DFT results

Q: What does r²SCAN give for InGa₂P₂As [P3m1]?
A: The volume per atom is 22.8 Å3/atom.

Task: estimate the PET-OMAD-S (machine-learned potential) result for PbZnTe₂ [P4̄m2].
Answer: volume per atom 36.1 Å3/atom

Task: estimate the PBE+D3(BJ) result for MoSSe [P6̄m2].
Answer: volume per atom 18.4 Å3/atom

Q: What does LDA give for Sn₂SSe [R3̄m]?
A: The volume per atom is 24.4 Å3/atom.

Task: estimate the GGA-PBE result for Hf3Si3N8 [Pm].
Answer: volume per atom 13.6 Å3/atom

Task: estimate the LDA result for β-quartz SiO₂.
Answer: volume per atom 13.4 Å3/atom
Experiment gives it a volume of 13.23 Å³/atom (diffraction).

Task: estimate the PBE+rVV10L result for CdI2-type RhTe₂ (biaxially strained by +1.2% in the (0001) plane).
Answer: volume per atom 24.4 Å3/atom
In the lab, unstrained RhTe2 (Pa-3) shows a volume of 22.27 Å³/atom (diffraction).

Q: What does optB88-vdW give for NbMoPt₆ [P6̄m2]?
A: The volume per atom is 15.8 Å3/atom.

Task: estimate the SevenNet-0+D3(BJ) (machine-learned potential) result for Zn₅S₄Se [Imm2].
Answer: volume per atom 20.1 Å3/atom

Q: What does PBE+D3 give for bct Sn [I4/mmm]?
A: The volume per atom is 27.8 Å3/atom.
Experiment gives Sn (I4/mmm) a volume of 29.51 Å³/atom (diffraction).

Task: estimate the GGA-PBEsol result for RuAl3 [P-6m2].
Answer: volume per atom 15.1 Å3/atom

Task: estimate the GGA-PBE result for Ta₇W [Im3̄m] (biaxially strained by +1.5% in the (001) plane).
Answer: volume per atom 18.1 Å3/atom